YbNiB4 (Pbam): theory against experiment

Volume: calculated: DFT (r2SCAN) 9.28 Å³/atom | experiment: 9.40 Å³/atom (295 K, diffraction)